crystal & space group & functional & result & observed \\
\hline
titanium thallium carbide (Ti$_{2}$Tl$_{2}$C) & P6$_{3}$/mmc & r²SCAN & atomic volume 17.6 Å³/atom & - \\
cesium tantalum oxide (CsTaO$_{3}$) & P4mm & r²SCAN & magnetization M 0.00 Bohr magnetons per atom & - \\
potassium iron palladium fluoride (KFePdF$_{6}$) & P4/nmm & r2SCAN+U & largest atomic magnetic moment 3.95 μB; μ_0M_s 0.26 T & - \\
yttrium bromide (YBr) & R$\bar{3}$m & r2SCAN+D4 & magnetization M 0.43 Bohr magnetons per atom & - \\
Gd$_{4}$O$_{2}$N$_{2}$Se & R$\bar{3}$m & r²SCAN & magnetization M 0.00 Bohr magnetons per atom & - \\
ZnCN2 & P3121 & HSE06 & calculated bandgap energy 5.18 eV & ZnCN2 (I-42d): band gap 4.32 eV (indirect gap) \\
cesium silver chloride (Cs$_{3}$Ag$_{2}$Cl$_{5}$) & P$\bar{4}$m2 & r2SCAN+rVV10 & magnetization M 0.00 Bohr magnetons per atom & - \\
LaCuSe2 & P21/c & HSE06 & calculated minimum direct band gap 1.73 eV & - \\
Pt9Cu3B5 & P-62m & r²SCAN & E$_{form}$ -0.24 eV atom⁻¹ & - \\
Cs$_{2}$OsO$_{4}$Cl$_{2}$ & R3m & HSE06 & calculated bandgap energy 2.49 eV & - \\
TiTaTc & P3m1 & r²SCAN & E$_{form}$ -0.32 eV atom⁻¹ & - \\
V$_{2}$O$_{2}$N & C2/c & r²SCAN & atomic volume 9.8 Å³/atom & - \\
strontium cobalt nitride (Sr$_{2}$CoN$_{2}$) & I4/mmm & PBE & crystallographic density D$_{x}$ 4.74 g cm⁻³; ΔE vs. competing phases 5 meV/atom; crystal binding energy relative to isolated atoms 4.25 eV atom⁻¹; DOS at E$_{F}$ 0.96 per eV per atom & - \\
CaIr4Ga4 & P4/mmm & r²SCAN & magnetization M 0.00 Bohr magnetons per atom & - \\
lithium radium iodide (LiRaI$_{3}$) & Pm$\bar{3}$m & r2SCAN+rVV10 & magnetization M 0.00 Bohr magnetons per atom & - \\
FeOF & Cm & r2SCAN+U & magnetization M 0.00 Bohr magnetons per atom & - \\